orthorhombic silicon(IV) selenide, biaxially strained by +1.5% in the (100) plane by rev-vdW-DF2 → computed direct band gap 1.740 eV
orthorhombic CaFeOS (Cmcm, #63) by DFT (PBE) → mean atomic volume 16 Å^3/atom; vs experiment: CaFeOS (P63mc): volume 17.29 Å³/atom (293 K, diffraction)
monoclinic InGaAlSb3 (Cm, #8), Cm chemical order, 57% hetero-pairs by r2SCAN meta-GGA → hole effective mass (harmonic mean over directions) 0.097 m_0, ΔE relative to the Cm ordered structure (71% unlike pairs) 6.391 meV atom⁻¹
trigonal Pb3S2Se (P-3m1, #164) by DFT (PBEsol) → lowest optical-branch frequency at the BZ center (negative for an imaginary mode) 45.58 cm-1
tetragonal YAlN2 (I4_1/amd, #141), at 9 gigapascals by PET-OMat-S (machine-learned potential) → mean atomic volume 11 Å^3/atom
trigonal InGaAlN3 (P3m1, #156) by r2SCAN meta-GGA → computed direct band gap 1.123 eV
ordered TaSe1.5S0.5, 2D form by WC (remark: doubtful) → density of electronic states g(E) within roughly 0.2 eV on either side of the Fermi level 0.443 states/eV per atom
antifluorite disodium sulfide by PBE0 → computed E_g 4.1 eV
cubic potassium hexabromotellurate(IV) (Fm-3m, #225), at 2 gigapascals by SCAN → hole effective mass (harmonic mean over directions) 0.980 m_0
rhombohedral Sr2BN2Br (R-3m, #166), biaxially strained by -1% in the (0001) plane by DFT (PBEsol) → a-axis lattice constant 4.045 Å, unit cell dimension c 26.66 Å, ρ_calc 3.878 g/cm3, mean nearest-neighbour distance 2.042 Å, minimum first-shell coordination distance d_min of Br 3.248 Å, maximum first-shell bond length around bromine 3.248 Å; vs experiment: unstrained Sr2BN2Br (trigonal): density 3.77 g/cm³ (X-ray density); unstrained Sr2BN2Br (R-3m): a = 4.117 Å (powder X-ray diffraction)
rhombohedral AgYS2 (R-3m, #166) by DFT (PBEsol) → mean atomic volume 20 Å^3/atom
orthorhombic ordered Hf0.75Ti0.25B (Cmmm, #65), at 9 gigapascals by r2SCAN meta-GGA → density of electronic states g(E) within roughly 0.2 eV on either side of the Fermi level 0.472 states/eV per atom
trigonal Mo3ReS6Se2 (P3m1, #156) by DFT-LDA (remark: doubtful: it includes the strain energy of another functional's geometry) → E_form -0.8 eV/atom
MoSSe, 2D form, +1.6% in-plane uniaxial strain perpendicular to the shortest lattice vector, other dimensions fixed by GFN1-xTB (tight binding) → electron effective mass 0.56 m_0
orthorhombic platinum monogermanide, shear strain of +4.5% between the [001] and [010] directions by DFT (PBE) → density of electronic states g(E) within roughly 0.2 eV on either side of the Fermi level 0.259 states/eV per atom
InGaSeTe (P42/mcm) by DFT (PBEsol) → mean atomic volume 26 Å^3/atom
Pd2NCl (P-4m2), on the lattice of Pt2NCl by DFT (PBEsol) → bulk modulus 118 GPa
tetragonal GaBSb2 (P-4m2, #115) by r2SCAN meta-GGA → lowest optical-branch frequency at the BZ center (negative for an imaginary mode) 71.25 cm-1
tetragonal YScN2 (P4/mmm, #123), uniaxial strain ∥ [110]: -1% by SevenNet-0 (machine-learned potential) → mean atomic volume 13 Å^3/atom
lead monoxide, 2D form, uniaxial strain ε_xx = +1%, x ∥ shortest lattice vector by rev-vdW-DF2 → strain energy per atom 0.548 meV atom⁻¹, in-plane uniaxial stress (+ tensile, − compressive) 0.504 N/m
orthorhombic Ti2TaCo6Al3 (Pmm2, #25) by DFT (PBEsol) → a-axis lattice constant 3.353 Å, unit-cell edge length b 3.900 Å, unit cell dimension c 11.37 Å, ρ_calc 7.945 g/cm3, mean nearest-neighbour distance 2.470 Å, minimum first-shell coordination distance d_min of Ta 2.528 Å
Bi2SbAsSe3Te3, 2D form, under an in-plane biaxial strain of +2% by HSE06 hybrid DFT → computed E_g 1.0 eV
Cd4BeSe2Te3 (Imm2) by DFT (PBEsol) → mean atomic volume 29 Å^3/atom
orthorhombic ordered PtGe0.5Si0.5 (Pmma, #51) by PET-OMat-S (machine-learned potential) → mean atomic volume 16 Å^3/atom
orthorhombic In2BiBr (Imm2, #44), biaxially strained by +2.25% in the (001) plane by DFT (PBEsol) → mean atomic volume 31 Å^3/atom
monoclinic ordered Mg0.5Zn0.5O (C2/m, #12) by DFT (PBEsol) → a-axis lattice constant 9.957 Å, unit-cell edge length b 3.003 Å, unit cell dimension c 5.187 Å, ρ_calc 5.292 g/cm3, mean nearest-neighbour distance 2.109 Å, β angle of the conventional unit cell 100.0 deg
orthorhombic ZrVSiGe (Pmm2, #25) by optB86b-vdW → density of electronic states g(E) within roughly 0.2 eV on either side of the Fermi level 0.547 states/eV per atom
rhombohedral B6Sb (R-3m, #166) by PET-MAD-S 1.6+D3(BJ) (machine-learned potential) → bulk modulus 179 GPa
tetragonal MgSn7O8 (I4mm, #107) by PBE+D3(BJ) → mean atomic volume 17 Å^3/atom
orthorhombic KLaTi2O6 (Pmm2, #25), shear strain of +3.6% between the [001] and [010] directions by DFT (PBE) (remark: doubtful) → hole effective mass (harmonic mean over directions) 1.163 m_0
trigonal ordered Ta0.25Nb0.75Co2 (P3m1, #156), without spin polarization by r2SCAN meta-GGA (remark: doubtful: it includes the strain energy of another functional's geometry) → energy difference ΔE relative to the calculation started from ferromagnetic (FM) order 67.90 meV per Co atom
Ag2Pb (Fm-3m) by PET-MAD-S 1.6 (machine-learned potential) → elastic tensor component C11 37.32 GPa, elastic tensor component C12 50.49 GPa, elastic tensor component C44 -6.15 GPa